At the GGA-PBEsol level, TiNbGeSi3 in C2 shows a computed band gap of 0.00 eV.

At the GW (G0W0@PBE) level, α-BiB$_3$O$_6$ in C2 (biaxial ε$_∥$ = +2.25%, (100) plane) shows a computed band gap of 5.82 eV. As measured, unstrained BiB3O6 (C2) has a band gap of 4.55 eV (single crystal).

According to GGA-PBEsol, Ni2CuAl3 in Pm has a computed band gap of 0.00 eV.

According to GGA-PBEsol, Ga$_2$AlAs$_2$Sb in I$\bar{4}$m2 ((001) biaxial strain, ε$_∥$ = +1%, ε$_⊥$ = 0) has a computed band gap of 0.18 eV.